DFT results

Crystal & Symmetry & Case & experimental value & Method & Remark & Result \\
\hline
W3TeSe5 & Cm & - & - & r2SCAN+rVV10 & - & net magnetic moment μ 0.00 Bohr magnetons per atom \\
BiAsSe3 & R-3 & - & - & DFT-HSE06 & - & theoretical direct band gap 1.20 eV; theoretical E$_{g}$^SOC 0.55 eV \\
W$_{12}$RuMg$_{11}$O$_{48}$ & C2 & - & - & r2SCANh & - & theoretical band gap 1.96 eV \\
MoO3 & P21212 & - & - & DFT-r2SCAN & - & elastic shear modulus 35 GPa; Young modulus 83 GPa \\
PbGe2O6 & P-31m & - & - & r2SCAN+rVV10 & - & elastic shear modulus 100 GPa; Young modulus 256 GPa \\
CuTi$_{3}$C$_{2}$ MAX phase & - & - & - & DFT-r2SCAN & - & heat of formation -0.67 eV/atom \\
BiSc3S6 & Ia-3 & - & - & DFT-HSE06 & - & net magnetic moment μ 0.00 Bohr magnetons per atom \\
LaB$_{2}$C$_{2}$ & P4/mbm & - & volume 11.55 Å³/atom (diffraction) & r2SCAN+rVV10 & - & cell volume per atom 11.5 Å³ per atom \\
WO$_{2}$(10-1) surface & P2$_{1}$ & - & - & r2SCAN+U & - & specific surface energy 1.96 J/m2 \\
Ca2Y2Hf4N7 & P-3m1 & - & - & DFT-r2SCAN & the magnetic order is undecided & net magnetic moment μ 0.02 Bohr magnetons per atom \\
Hf$_{3}$Sc$_{2}$B$_{2}$C$_{4}$(10-13) surface & P6$_{3}$/mmc & - & - & DFT-r2SCAN & - & specific surface energy 2.72 J/m2 \\
AlIr$_{4}$Fe$_{2}$Mg & P4/mmm & - & - & DFT-r2SCAN & - & maximum atomic magnetic moment μ$_{max}$ 3.49 μB; J$_{s}$ 0.96 T; absolute spin polarisation at the Fermi level 80 %; E(lowest non-FM order) − E(FM) 164 meV per magnetic atom \\
Sn$_{23}$Fe$_{6}$ & Fm-3m & - & - & DFT-r2SCAN & - & theoretical density 7.62 g cm⁻³; E$_{hull}$ (compound itself excluded from the hull) 239 meV per atom; cohesive energy 3.31 eV/atom; electronic DOS g(E$_{F}$) 0.55 per eV per atom \\
Cu2Ge2WSe4S4 & P-42m & - & - & DFT-r2SCAN & - & bulk modulus K 23 GPa \\
PtNi$_{5}$Mg$_{3}$ & R-3m & - & - & DFT-r2SCAN & - & maximum atomic magnetic moment μ$_{max}$ 0.53 μB; J$_{s}$ 0.17 T; absolute spin polarisation at the Fermi level 34 %; E(lowest non-FM order) − E(FM) 5 meV per magnetic atom \\
Ta$_{2}$BaCsO$_{6}$F & P4/mmm & - & - & DFT-HSE06 & - & heat of formation -3.05 eV/atom \\
GaBe$_{2}$Si$_{2}$N$_{5}$(010) surface & Cc & - & - & DFT-r2SCAN & - & specific surface energy 2.10 J/m2 \\
NiYGe(011) surface & Imm2 & - & - & RPBE & - & carbon adsorption energy calculated with the RPBE functional 1.94 eV \\
CdSiTe$_{3}$ & P4$_{2}$/mnm & $\mathrm{V_{Cd}}$ defect & - & the study of a defect (r2SCAN+rVV10, against HSE06's band edges, with one trapped carrier's self-interaction removed) & - & defect formation energy E$_{f}$ (E$_{F}$ at midgap, most favorable chemical potentials) 0.57 eV \\
RuTiBiO$_{6}$ & P312 & - & - & r2SCAN+rVV10 & - & net magnetic moment μ 0.00 Bohr magnetons per atom \\
rock-salt CdS(100) surface & Fm-3m & - & CdS (phase not stated): ionisation energy 7.26 eV (photothreshold) & r2SCAN+rVV10 & - & E$_{vac}$ − E$_{VBM}$ 5.44 eV \\
W$_{3}$VNi$_{4}$O$_{16}$ & P1 & - & - & DFT-r2SCAN & the magnetic order is undecided & maximum atomic magnetic moment μ$_{max}$ 1.58 μB; J$_{s}$ 0.33 T; absolute spin polarisation at the Fermi level 70 %; E(lowest non-FM order) − E(FM) 1.8 meV per magnetic atom \\
Sn$_{3}$O$_{4}$F$_{4}$ & Pbcn & - & - & r2SCAN+rVV10 & - & net magnetic moment μ 0.00 Bohr magnetons per atom \\
NbBiBa$_{2}$O$_{6}$ & R-3 & - & NbBiBa2O6 (double perovskite, R-3): smallest direct gap 3.24 eV (film, UV-vis transmission and reflection), band gap 2.8 eV (film, 300 K, UV-vis-NIR absorption) & DFT-HSE06 & - & theoretical direct band gap 3.20 eV; theoretical E$_{g}$^SOC 2.75 eV; theoretical density 7.14 g cm⁻³ \\
TiGa$_{2}$Se$_{4}$(11-20) surface & P3m1 & - & - & DFT-r2SCAN & - & specific surface energy 0.62 J/m2 \\
CaY7Ag2GeSi6As3 & Cm & - & - & DFT-r2SCAN & - & cell volume per atom 22.3 Å³ per atom \\
K$_{2}$O$_{2}$ & P-62m & - & - & DFT-r2SCAN & - & bulk modulus K 37 GPa \\
Ba$_{2}$Li$_{2}$KF$_{7}$ & I4/mmm & - & - & r2SCAN+rVV10 & - & heat of formation -3.65 eV/atom \\
Cu2SnTe3 & Imm2 & (100) surface & - & r2SCAN+rVV10 & - & specific surface energy 0.49 J/m2 \\
Cs2W2O7 & P-1 & (100) surface & - & DFT-r2SCAN & - & specific surface energy 0.17 J/m2 \\
Sc$_{5}$Pd$_{7}$K$_{5}$Te$_{19}$ & P3m1 & - & - & r2SCAN+rVV10 & - & heat of formation -0.94 eV/atom \\
InSc & Pm-3m & - & - & DFT-r2SCAN & - & theoretical band gap 0.00 eV \\